DFT results

compound	space group	case	theory	remark	result	experimental value
ordered W0.5Mo0.5S2	P-6m2	-	DFT (LDA)	-	calculated band-gap energy 0.85 eV	W0.5Mo0.5S2 (alloy, P63/mmc): band gap 1.4 eV (photoluminescence at ambient conditions)
L12 TiCo3	Pm-3m	(110)-plane biaxial strain: -3%, cell clamped out of plane	PET-OMat-S (machine-learned potential)	-	elastic strain energy 31.17 meV atom⁻¹; average in-plane stress (tensile positive) -16.14 GPa	-
HfWC2	R-3m	-	PET-OMat-S (machine-learned potential)	-	atomic volume 11.4 Å^3/atom	-
Ba2ZrTiO6	P4/mmm	-2% uniaxial strain along [110]	rigid-ion Morse (force field)	-	elastic strain energy 4.412 meV atom⁻¹; applied uniaxial stress (σ > 0 for tension) -5.140 GPa	-
Sc2InGaSe6	R3	+1% biaxial strain in the (0001) plane	DFT-PBEsol	-	cell parameter a 6.785 Å; c-axis lattice parameter 17.88 Å; D_calc 5.229 g/cc; average nearest-neighbor distance 2.629 Å; shortest bond length from Se to its first coordination sphere 2.598 Å; distance from Se to its farthest first-shell neighbor 2.829 Å	-
TaPtSe4	C2/m	under 4 GPa	PBE+D3(BJ)	-	distance from Ta to its farthest first-shell neighbor 2.575 Å; ΔV/V0 -7.489 %	-
YNiB4	I4/mmm	-	DFT-PBE	-	atomic volume 10.1 Å^3/atom	-
HfMoN2	P63/mmc	under 4 GPa	revPBE+SOC	-	atomic volume 11.0 Å^3/atom	-
Ge8SSe7	Pm	+3% biaxial strain in the (001) plane	rev-vdW-DF2	-	effective mass of electrons 0.26 m_e	-
ZrPdSi4	Amm2	-	DFT-PBEsol	-	calculated band-gap energy 0.00 eV	-
MgGeN2	R3m	-	DFT-PBEsol	doubtful: the gap is so narrow that the bands may be inverted	orientationally averaged effective hole mass (harmonic average) 0.288 m_e	-
α-quartz-type gallium orthoarsenate	-	biaxial ε∥ = +1.6%, (10-10) plane	HSE06@PBE	-	calculated smallest direct gap 5.155 eV	-
zinc germanium nitride	R3m	-	vdW-DF-cx	-	atomic volume 11.6 Å^3/atom	ZnGeN2 (Pna21): volume 11.40 Å³/atom (diffraction)
gamma-TiAl	P4/mmm	at 3 GPa	DFT-PBE	-	ΔV/V0 -2.477 %	-
rock-salt zirconium mononitride	Fm-3m	biaxial ε∥ = +1%, (001) plane	PET-OMAD-S (machine-learned potential)	-	atomic volume 12.0 Å^3/atom	unstrained ZrN (Fm-3m): volume 11.99 Å³/atom (diffraction)
Pb2NbTiO6	P4/mmm	+3% [110] uniaxial strain	DFT-PBE	-	mean ε_trans -0.957 %	-
PdAu	R-3m	-1% biaxial strain in the (0001) plane	DFT-PBEsol	-	atomic volume 15.8 Å^3/atom	-
Cr3Si-type Mo3Pt	-	-	DFT-PBE	without LO-TO splitting	ω_max(Γ) 252 cm⁻¹	-
GaAsP2Se6	R3	-	rVV10	-	lowest optical phonon frequency at Γ (imaginary shown as negative) 33.49 cm⁻¹	-
palladium ditelluride	-	two-dimensional structure	optB88-vdW	-	conduction band minimum below the vacuum level 4.06 eV	-
Fe3PtPdNi	Amm2	+0.8% uniaxial strain along [100]	SevenNet-0 (machine-learned potential)	-	atomic volume 13.2 Å^3/atom	-
monoclinic zirconium dioxide	-	-	PBE+rVV10L	-	atomic volume 11.9 Å^3/atom	volume 11.73 Å³/atom (298 K, diffraction)
ordered Sn0.2Si0.3Ge0.5	I-4m2	biaxial ε∥ = +2.4%, (001) plane	vdW-DF	-	atomic volume 27.5 Å^3/atom	-
InNa3Se2	Pmmm	-	DFT-r2SCAN	-	D_calc 3.006 g/cc; average nearest-neighbor distance 2.774 Å; cell parameter a 4.130 Å; unit-cell edge length b 5.424 Å; c-axis lattice parameter 8.427 Å; average Se-site bond length (6 nearest neighbors) 2.871 Å	-
BaPbHf2O6	Pmm2	-	DFT-PBEsol	-	heat of formation -3.03 eV per atom	-
Mg2ZrHfO6	P4/mmm	-	DFT-PBE	-	C33 341.5 GPa; C44 47.15 GPa; Poisson's ratio νH in the Hill approximation 0.306; vL (polycrystal) 7.191 km/s; transverse wave speed cT in a polycrystalline solid 3.801 km/s; θD from the mean sound velocity 529.1 K	-
Sn3PtSe8	P-3m1	-	rVV10	-	Voigt–Reuss–Hill shear modulus 18.01 GPa; polycrystalline Young's modulus (Hill) 46.89 GPa; C11 104.2 GPa; C12 36.22 GPa; C13 25.02 GPa; C33 34.43 GPa	-
BaAg2O2	P-3m1	-	DFT-PBE	without LO-TO splitting	ω_max(Γ) 331 cm⁻¹	-
K3TaNb2O9	Cm	-	DFT-PBEsol	-	cell parameter a 5.664 Å; unit-cell edge length b 5.656 Å; c-axis lattice parameter 11.96 Å; D_calc 5.442 g/cc; average nearest-neighbor distance 2.091 Å; cell angle beta (conventional cell) 90.06 deg	-
Sr2CeWS6	P4/mmm	-	LDA (VWN)	-	density of electronic states g(E) within roughly 0.2 eV on either side of the Fermi level 0.498 states/eV per atom	-
Pb8S7Se	Fmm2	-	rev-vdW-DF2	-	calculated smallest direct gap 1.026 eV	-
Nb3Ta3PtAl	R3	-	SevenNet-l3i5 (machine-learned potential)	-	heat of formation -0.26 eV per atom	-